N8 Nb5 Ta3 [P3m1]
functional: r²SCAN
length of lattice vector a: 2.948 angstrom
lattice parameter c: 23.05 angstrom
crystal density: 10.71 g/cm3
mean nearest-neighbour distance: 2.227 angstrom
shortest N–X distance (X in the first shell): 2.222 angstrom
longest center-to-vertex distance in the N coordination polyhedron: 2.239 angstrom

Mg1 O2 Zn1 [P3m1], +2% isotropic strain within the (0001) plane
functional: GGA-PBE
length of lattice vector a: 3.366 angstrom
lattice parameter c: 5.093 angstrom
crystal density: 4.044 g/cm3
mean nearest-neighbour distance: 2.011 angstrom
shortest Mg–X distance (X in the first shell): 2.006 angstrom
longest center-to-vertex distance in the Mg coordination polyhedron: 2.014 angstrom

Al1 B1 P2 [P-6m2]
functional: PBE+D3(BJ)
remark: doubtful: the cell's symmetry or starting geometry may have kept it from a lower structure
length of lattice vector a: 3.274 angstrom
lattice parameter c: 26.59 angstrom
crystal density: 2.683 g/cm3
mean nearest-neighbour distance: 2.099 angstrom
shortest P–X distance (X in the first shell): 1.890 angstrom
longest center-to-vertex distance in the P coordination polyhedron: 2.356 angstrom

Cd2 Co3 N2 Ni3 [Pmmm]
functional: GGA-PBEsol
length of lattice vector a: 3.731 angstrom
cell length b: 3.790 angstrom
lattice parameter c: 7.700 angstrom
crystal density: 9.236 g/cm3
mean nearest-neighbour distance: 2.042 angstrom

Li2 Nb1 O6 Ta1 [C2/m]
functional: GGA-PBEsol
length of lattice vector a: 5.040 angstrom
cell length b: 9.596 angstrom
lattice parameter c: 10.09 angstrom
crystal density: 5.347 g/cm3
mean nearest-neighbour distance: 1.976 angstrom
lattice angle β of the conventional cell: 102.4 deg

B1 Br3 Ca3 N2 [R32], +1% isotropic strain within the (0001) plane
functional: r²SCAN
length of lattice vector a: 16.18 angstrom
lattice parameter c: 11.94 angstrom
crystal density: 2.936 g/cm3
mean nearest-neighbour distance: 2.223 angstrom
shortest Ca–X distance (X in the first shell): 2.304 angstrom
longest center-to-vertex distance in the Ca coordination polyhedron: 2.363 angstrom

LuNi2Ga2C [I4/mmm]
functional: GGA-PBE
length of lattice vector a: 3.547 angstrom

Ge3 N8 Si3 [C2], +2.25% isotropic strain within the (010) plane
functional: GGA-PBE
length of lattice vector a: 9.675 angstrom
cell length b: 6.552 angstrom
lattice parameter c: 6.795 angstrom
crystal density: 4.474 g/cm3
mean nearest-neighbour distance: 1.790 angstrom
shortest N–X distance (X in the first shell): 1.755 angstrom

Hf1 Pt1 Si1 [Pnma]
functional: GGA-PBEsol
length of lattice vector a: 6.539 angstrom
cell length b: 3.872 angstrom
lattice parameter c: 7.511 angstrom
crystal density: 14.03 g/cm3
mean nearest-neighbour distance: 2.553 angstrom
shortest Si–X distance (X in the first shell): 2.467 angstrom
experiment: a = 6.544, b = 3.88, c = 7.5 Å (X-ray diffraction, on the paper's own axes)

WAu [Pm-3m]
functional: GGA-PBE
length of lattice vector a: 3.236 angstrom
crystal density: 18.65 g/cm3
mean nearest-neighbour distance: 2.803 angstrom

Bi4 Ge1 Te7 [P-3m1], uniaxial strain ε = -1.5% along [0001]
functional: rev-vdW-DF2
length of lattice vector a: 4.403 angstrom
lattice parameter c: 23.69 angstrom
crystal density: 7.523 g/cm3
mean nearest-neighbour distance: 3.077 angstrom
shortest Ge–X distance (X in the first shell): 3.019 angstrom
longest center-to-vertex distance in the Ge coordination polyhedron: 3.019 angstrom
experiment: unstrained Bi4 Ge1 Te7 (hexagonal, P-3m1): a = 4.352, c = 23.925 Å; unstrained Bi4 Ge1 Te7 (trigonal, P-3m1): density = 7.638 g/cm³ (calculated from lattice parameters)

Ti5Al2C3 MAX phase, -2% isotropic strain within the (0001) plane
functional: GGA-PBE
length of lattice vector a: 3.013 angstrom
lattice parameter c: 49.06 angstrom
crystal density: 4.254 g/cm3
mean nearest-neighbour distance: 2.244 angstrom
shortest Al–X distance (X in the first shell): 2.884 angstrom
longest center-to-vertex distance in the Al coordination polyhedron: 3.013 angstrom
experiment: unstrained Ti5Al2C3 (R-3m): a = 3.064, c = 48.23 Å (powder, X-ray diffraction)

S2 Se1 Sn2 Te1 [P3m1]
functional: PBE+D3(BJ)
length of lattice vector a: 3.805 angstrom
lattice parameter c: 11.96 angstrom
crystal density: 5.626 g/cm3
mean nearest-neighbour distance: 2.695 angstrom
shortest Te–X distance (X in the first shell): 2.921 angstrom
longest center-to-vertex distance in the Te coordination polyhedron: 2.921 angstrom

Na4Eu2GeAs4 [Cc]
functional: PBE+U
length of lattice vector a: 9.681 angstrom
cell length b: 16.70 angstrom
lattice parameter c: 7.435 angstrom
lattice angle β of the conventional cell: 91.60 deg

CuAu-ordered Ga2PAs [P-4m2], -2% biaxial strain in the (001) plane
functional: GGA-PBEsol
length of lattice vector a: 3.844 angstrom
lattice parameter c: 5.643 angstrom
crystal density: 4.885 g/cm3
mean nearest-neighbour distance: 2.369 angstrom
shortest As–X distance (X in the first shell): 2.415 angstrom
longest center-to-vertex distance in the As coordination polyhedron: 2.415 angstrom

Fe1 Nb1 Se4 [P2/m]
functional: rev-vdW-DF2
length of lattice vector a: 5.730 angstrom
cell length b: 3.427 angstrom
lattice parameter c: 6.209 angstrom
crystal density: 6.330 g/cm3
mean nearest-neighbour distance: 2.460 angstrom
lattice angle β of the conventional cell: 90.94 deg